Simulation summary

TaNb5As2P4 in Imm2 (+0.5% uniaxial strain along [001]) was studied in SCAN, where its calculated band gap equals 0.00 eV.
NaTaS3 in R3c was studied in vdW-DF-cx, where its V/N equals 20.9 Å3/atom.
La3FeAl2O9 in P4/mmm was studied in SevenNet-l3i5 (machine-learned potential), where its V/N equals 11.4 Å3/atom.
Within PBE, diamond cubic tin is found to have a V/N of 36.6 Å3/atom. Measurements on it find a volume of 34.19 Å³/atom (diffraction).